Simulation summary

## HfSn4Se9Te [P3m1], on the lattice of HfPt4Se9Te
LDA results
remark: doubtful: it relaxed to a cell whose proportions differ from the given one's by over 8%
near-Fermi-level density of states (DOS, window half-width ≈ 0.4 eV): 0.297 states/eV per atom

## Mg₄CdSSe₄ [Imm2]
PBEsol results
formation energy from the elements: -1.11 eV per atom

## Rb₂NaLiS₂ [P4̄m2]
PBEsol results
ε_s: 10.3

## Ba₂LaRuO₆ [P1̄]
LDA results
remark: not the ground state
largest local magnetic moment (spin contribution): 1.848 μ_B
expt.: ordered moment = 1.96 μB (powder, for Ru, neutron diffraction)

## calcium chloride (CaCl₂) [Fm3̄m]
HSE06 results
computed band gap: 6.23 eV
expt.: CaCl2 (Pnnm): band gap = 10.5 eV (single crystal, XPS and quantum yield)

## La₆MoO₁₂ [R3̄], at 8 GPa
HSE06 results
computed band gap: 3.66 eV

## Ti₄CdC₂P [P6̄m2]
PET-OMat-S (machine-learned potential) results
K_0: 132 GPa

## CdBe₄S₂Se₃ [Imm2], -3% [010] uniaxial strain
PET-OMat-S (machine-learned potential) results
elastic strain energy: 6.194 meV per atom
uniaxial stress (tension positive): -3.716 GPa